First-principles data

crystal; symmetry; case; method; remark; result; experiment
half-Heusler CoSbZr; -; -; RPBE; -; energy of formation -0.72 eV per atom; -
Li4GeS4; Pnma; -; optB86b-vdW; -; energy of formation -1.13 eV per atom; -
hexagonal vanadium disilicide; -; -; PBEsol; -; spin moment of V 0.00 μB; -
BaMn2P2; I4/mmm; -; r²SCAN0; in its own antiferromagnetic order; net moment 0.00 μB per atom; -
beryllium hexaaluminate; P2_1/c; -; RPBE; -; calculated band gap 5.09 eV; -
Fe2B2O5; P-1; -; PBE0; -; calculated least direct gap 4.45 eV; band gap 3.6 eV (absorption edge from diffuse reflectance)
fluorite cadmium fluoride; -; -; BLYP; of the electrons alone, at long wavelengths; "refractive index 1.69; birefringence 0.000"; refractive index 1.56 (C1 (fluorite), at 589 nm)
manganese phosphorus trisulfide; C2/m; -; MS2; -; energy of formation -0.55 eV per atom; -
half-Heusler MnPtSn; -; -; vdW-DF3-opt2; -; lattice constant a 6.165 Å; a = 6.25 Å (cubic half-Heusler, 300 K, powder XRD)
thallium bismuth sulfide; R-3m; lattice parameters and atomic positions from r2SCAN+rVV10; QSGW; -; calculated least direct gap 1.07 eV; band gap 0.4 eV
CdGe2Na2S6; Cc; -; MS2; -; "lattice constant a 7.346 Å; lattice constant b 12.650 Å; lattice constant c 11.591 Å; cell angle β 98.53 degrees"; -
Cu3Au-type HfRh3; -; -; HSE06; -; volume 14.9 Å³ per atom; volume 14.96 Å³/atom (diffraction)
Cs2AgBiBr6; Fm-3m; -; rVV10; -; "isotropic shear modulus 9.39 GPa; isotropic Young's modulus 25.2 GPa; isotropic Poisson's ratio 0.340; elastic constant C11 46.3 GPa; elastic constant C12 16.1 GPa; elastic constant C13 16.1 GPa"; Young's modulus 22.6 GPa, C11 40.2 GPa (single crystal, 293 K, Brillouin light scattering), C12 17.63 GPa (single crystal, inelastic X-ray scattering)
cubic rubidium borohydride; F-43m; r²SCAN-relaxed geometry; RPA; -; bulk modulus 16 GPa; RbBH4 (Fm-3m): bulk modulus 14.5 GPa
Pb2O3; P21/c; on the r2SCAN structure; B3LYP; -; calculated band gap 2.40 eV; -
A15 niobium-tin; -; -; vdW-DF-cx; -; "isotropic shear modulus 36.5 GPa; isotropic Young's modulus 102 GPa; isotropic Poisson's ratio 0.404; elastic constant C11 237 GPa; elastic constant C12 147 GPa; elastic constant C13 147 GPa"; Young's modulus 130 GPa (A15, polycrystal, 300 K, reacted layer, about 1-2 at.% Cu, slightly Sn-poor, vibrating reed), C11 253.8 GPa (single crystal, 300 K, 24.5 at.% Sn, ultrasonic), C12 112.4 GPa (single crystal, 300 K, ultrasonic velocity)